We ran MACE-MPA-0 (machine-learned potential) on ThSi (P6_3/mmc, #194) (started as wurtzite) and found that its average volume per atom is 32.4 Å³/atom. Experimentally, ThSi (Pnma) has a volume of 24.08 Å³/atom (diffraction).